Q: What does GGA-PBEsol give for MgYAu2Cd2 (space group P-3m1, no. 164) (+0.5% equibiaxial strain in (0001)) (remark: without LO-TO splitting)?
A: The top zone-centre optical mode is 240 cm⁻¹.

Task: estimate the GW (G0W0 from PBE) result for GeSi3 (space group P-4m2) (at 6 GPa).
Answer: calculated minimum direct band gap 1.010 eV

Task: estimate the SevenNet-l3i5 (machine-learned potential) result for SrMn2Sb2 (space group P-3m1, no. 164) (+1% equibiaxial strain in (0001)) (remark: not the ground state; without LO-TO splitting).
Answer: top zone-centre optical mode 128 cm⁻¹

Task: estimate the SOGGA result for SrLu2S2H4 (space group I4/mmm).
Answer: shear modulus (VRH average) 59.25 GPa, VRH Young's modulus 142.4 GPa, elastic stiffness coefficient c11 164.8 GPa, elastic stiffness coefficient c12 36.72 GPa, elastic stiffness coefficient c13 46.27 GPa and elastic stiffness coefficient c33 130.0 GPa

Q: What does PBEsol+DMFT give for BaNi2Al2 (space group C2/m, no. 12) (constrained to the BaNi2Ga2 lattice)?
A: The max. long-lived d moment (PM state) is 0.044 Bohr magnetons, the largest instantaneous d-electron local moment is 0.928 Bohr magnetons and the quasiparticle mass enhancement is 1.133.

Q: What does HSE give for Ce3GaN (space group Pm-3m, no. 221)?
A: The net magnetic moment μ is 0.62 Bohr magnetons per atom.

Task: estimate the OFR2 result for WAl5 (space group R32, no. 155) (+3.6% [1-100] uniaxial strain).
Answer: average volume per atom 15.3 Å³/atom

Q: What does PET-OMat-S (machine-learned potential) give for CsCl-type CoSi (-2.25% equibiaxial strain in (001))?
A: The softest optical mode frequency at q = 0 (negative if unstable) is 255.2 cm⁻¹.

When InTaO4 (P2/c) is measured, the volume is 11.98 Å³/atom (diffraction).
Q: What does r2SCAN+D3(BJ)-ATM give for InTaO4 (space group F-43m, no. 216)?
A: The average volume per atom is 29.3 Å³/atom.

Task: estimate the DFT-LDA result for NbVW (space group P-3m1, no. 164).
Answer: calculated energy gap 0.00 eV

Task: estimate the r²SCAN result for ScRhCuAu (space group Pmmm, no. 47) (constrained to the ScRhPtAu lattice).
Answer: density of states within about 0.2 eV of the Fermi energy 0.195 states/eV per atom, average vF 5.673 10⁵ m/s, intraband plasma frequency ωp (isotropic average) 3.497 eV and direction-averaged ρλ 29.01 10⁻¹⁶ Ω m²

Q: What does GGA-PBEsol give for Ca3MgO4 (space group Cmmm, no. 65) (under uniaxial strain of +1.6% in the [001] direction, other dimensions fixed) (remark: without LO-TO splitting)?
A: The top zone-centre optical mode is 512 cm⁻¹.

Task: estimate the r2SCAN+SOC result for WPtCu (space group P-6m2, no. 187).
Answer: average volume per atom 14.1 Å³/atom

Task: estimate the r²SCAN result for ordered Hf0.5Zr0.5O2 (space group Pc, no. 7) (-0.5% equibiaxial strain in (001)).
Answer: energy relative to the unstrained structure 0.768 meV atom⁻¹ and mean in-plane normal stress in the tension-positive convention -2.200 GPa

Task: estimate the GGA-PBEsol result for ScGaCO (space group R-3m).
Answer: elastic stiffness coefficient c13 99.69 GPa, elastic stiffness coefficient c33 293.2 GPa, elastic stiffness coefficient c44 88.38 GPa, VRH Poisson's ratio 0.242, longitudinal wave velocity of the polycrystalline aggregate 8.010 km s⁻¹ and S-wave velocity of the polycrystalline material 4.671 km s⁻¹

Q: What does r2SCAN+rVV10 give for ordered Hg0.5Cd0.5S (space group Cm, no. 8)?
A: The average volume per atom is 25.3 Å³/atom.

Task: estimate the r2SCAN+D3(BJ) result for InGaBP3 (space group P3m1, no. 156) (-3% [0001] uniaxial strain).
Answer: average volume per atom 18.7 Å³/atom

Task: estimate the SevenNet-0 (machine-learned potential) result for ordered Mg0.75Zn0.25O (space group P-6m2, no. 187).
Answer: average volume per atom 11.5 Å³/atom

Task: estimate the GGA-PBEsol result for CaMn2Sb2 (space group P21/m, no. 11).
Answer: longitudinal wave velocity of the polycrystalline aggregate 3.951 km s⁻¹, S-wave velocity of the polycrystalline material 2.242 km s⁻¹ and Debye temperature from elastic constants 269.8 K

Task: estimate the r²SCAN result for Cu3Cd (space group Pm-3m, no. 221).
Answer: crystallographic density Dx 9.283 g/cc, mean nearest-neighbour distance 2.676 Å, a 3.785 Å and average Cu-site bond length (12 nearest neighbors) 2.676 Å

Q: What does HSE give for NbRhPtAg (space group I-4m2, no. 119)?
A: The average volume per atom is 15.5 Å³/atom.

Task: estimate the r²SCAN result for CuGeAsS (space group R3m, no. 160).
Answer: crystallographic density Dx 5.035 g/cc, mean nearest-neighbour distance 2.283 Å, a 3.843 Å, unit-cell edge length c 18.81 Å and average S-site bond length (4 nearest neighbors) 2.276 Å

Q: What does DFT-LDA give for HfTa2C3 (space group P-3m1) (remark: doubtful)?
A: The density of states within about 0.4 eV of the Fermi energy is 0.256 states/eV per atom.

Q: What does r²SCAN give for NiB4 (space group R-3m, no. 166)?
A: The a is 2.903 Å, the unit-cell edge length c is 14.95 Å, the crystallographic density Dx is 4.653 g/cc, the mean nearest-neighbour distance is 1.754 Å, the d_min(B–first shell) is 1.676 Å and the maximum distance from B to its first-shell neighbors is 2.085 Å.

Q: What does SevenNet-0 (machine-learned potential) give for NaCaAsO4 (space group I-4, no. 82)?
A: The formation enthalpy is -2.06 eV/atom.

Task: estimate the GGA-PBEsol result for B8 MgTe (-1.5% equibiaxial strain in (11-20)) (remark: without LO-TO splitting).
Answer: top zone-centre optical mode 314 cm⁻¹

Task: estimate the r²SCAN result for Cs2MgSiTe4 (space group I-42m, no. 121).
Answer: crystallographic density Dx 4.443 g/cc, mean nearest-neighbour distance 2.860 Å, a 9.214 Å, unit-cell edge length c 7.295 Å and average Si-site bond length (4 nearest neighbors) 2.548 Å

Q: What does LAK give for MgBiSbF8 (space group Cm, no. 8) (remark: doubtful: it includes the strain energy of another functional's geometry)?
A: The formation enthalpy is -3.01 eV/atom.

Task: estimate the PET-OMat-S (machine-learned potential) result for ordered TiPdGe0.5Si0.5 (space group R3m, no. 160) (+1.2% equibiaxial strain in (0001)).
Answer: average volume per atom 17.5 Å³/atom

Task: estimate the r2SCAN+SOC result for Hf2TiMoN4 (space group P2/m, no. 10).
Answer: formation enthalpy -1.51 eV/atom

Q: What does PET-OMat-S+D3(BJ) (machine-learned potential) give for Ba2Er2O5 (space group C2/m) (+1.5% biaxial strain in the (010) plane)?
A: The energy relative to the unstrained structure is 2.843 meV atom⁻¹ and the mean in-plane normal stress in the tension-positive convention is 1.709 GPa.

Q: What does GGA-PBEsol give for ScAl4Sb5 (space group I-4)?
A: The calculated energy gap is 1.14 eV.